DFT results

According to RPBE, Ga2InP2Sb (P3m1) has a volume of 26.5 Å^3/atom.
At the DFT-LDA level, FeO (I-4m2) (at 1.5 GPa) shows a volume of 10.1 Å^3/atom. Experiment gives FeO (R-3m) at ambient pressure a volume of 10.07 Å³/atom (8 K, diffraction).
At the GFN1-xTB (tight binding) level, Ge3Si7 (Imm2) shows a volume of 22.6 Å^3/atom.
According to GGA-PBE, Ir has a volume of 14.4 Å^3/atom. Measurements on it find a volume of 14.15 Å³/atom (diffraction).
According to PET-OMat-S (machine-learned potential), tetragonal Sr2NiWO6 has a volume of 12.8 Å^3/atom. Experimentally, Sr2NiWO6 (I4/m) has a volume of 12.22 Å³/atom (diffraction).
At the r²SCAN level, AlB2-type CaGa2 (P6/mmm) shows a volume of 22.8 Å^3/atom.
According to PET-OMat-S (machine-learned potential), ordered Ta0.2Nb0.8P (C2/m) has a volume of 16.6 Å^3/atom.
According to GGA-PBEsol, BiScO3 (P4mm) has a volume of 14.2 Å^3/atom. As measured, BiScO3 (C2) has a volume of 13.73 Å³/atom (diffraction).
At the PBE+U level, NaMn2F6 (P321) shows a volume of 13.2 Å^3/atom.
At the GGA-PBE level, ordered Ge2.5Sn0.5N4 (Pm) (-1% equibiaxial strain in (100)) shows a volume of 13.2 Å^3/atom.
According to MACE-MPA-0 (machine-learned potential), CdHgAsI (R3m) (+1.5% biaxial strain in the (11-20) plane) has a volume of 35.6 Å^3/atom.
At the GGA-PBEsol level, TaMoCo4 (F-43m) shows a volume of 12.0 Å^3/atom.
According to DFT-LDA, CuFe7C2 (P4/mmm) (-1.5% biaxial strain in the (001) plane) has a volume of 9.7 Å^3/atom.
According to GGA-PBE, 4H-BaRuO3 (P63/mmc) (+3% biaxial strain in the (0001) plane) has a volume of 14.8 Å^3/atom. As measured, unstrained BaRuO3 (R-3m) has a volume of 13.78 Å³/atom (diffraction).
At the PBE+D3 level, fluorite-type SiO2 (Fm-3m) shows a volume of 8.0 Å^3/atom. In experiments on SiO2 (P3221), the volume is 12.56 Å³/atom (diffraction).
At the rev-vdW-DF2 level, AlBAs2 (P3m1) shows a volume of 17.5 Å^3/atom.
According to r²SCAN, YSc2In2N5 (Imm2) (-0.8% equibiaxial strain in (001)) has a volume of 12.4 Å^3/atom.
At the PET-OMat-S (machine-learned potential) level, Hg3SSeTe (Imm2) shows a volume of 25.2 Å^3/atom.
At the GGA-PBE level, MnSe (P6_3/mmc) (uniaxial strain ∥ [0001]: +1%) shows a volume of 19.2 Å^3/atom. Measurements on unstrained MnSe (P63mc) find a volume of 24.70 Å³/atom (diffraction).
At the PET-OMAD-S+D3(BJ) (machine-learned potential) level, InLi2F3 (Immm) (at 4.5 GPa) shows a volume of 11.1 Å^3/atom.
At the revPBE level, zircon-type CaCrO4 (-0.75% equibiaxial strain in (001)) shows a volume of 14.6 Å^3/atom. Measurements on unstrained CaCrO4 (I41/amd) find a volume of 13.89 Å³/atom (diffraction).
At the r²SCAN level, ordered Mg0.5Zn0.5Se (P6_3mc) shows a volume of 24.4 Å^3/atom.
According to GGA-PBE, cubic BaZrO3 has a volume of 15.2 Å^3/atom. In experiments on BaZrO3 (Pm-3m), the volume is 14.73 Å³/atom (diffraction).
According to GGA-PBE, MoCrB8 (C2/m) (at p = 9 GPa) has a volume of 7.8 Å^3/atom.
At the r²SCAN level, Mg2GaVP4 (I-4) (+2% equibiaxial strain in (100)) shows a volume of 22.4 Å^3/atom.
At the GGA-PBEsol level, LuScFe4O8 (C2/m) (remark: not the ground state) shows a volume of 11.6 Å^3/atom.
According to PBE+D3(BJ), MoReSe4 (P-6m2) has a volume of 19.3 Å^3/atom.
At the GGA-PBEsol level, Sc2In3AlN6 (Pm) (+1% uniaxial strain along [100]) shows a volume of 11.5 Å^3/atom.
According to r²SCAN, IrPtGeSi (Pmn2_1) has a volume of 15.3 Å^3/atom.
At the GGA-PBEsol level, Li4WO4 (I4/m) shows a volume of 10.2 Å^3/atom.
At the SevenNet-0 (machine-learned potential) level, Zn3Sb2 (Pn-3m) (at p = 4.5 GPa) shows a volume of 24.0 Å^3/atom.
According to LAK, InGa2Al3N6 (P31m) has a volume of 11.8 Å^3/atom.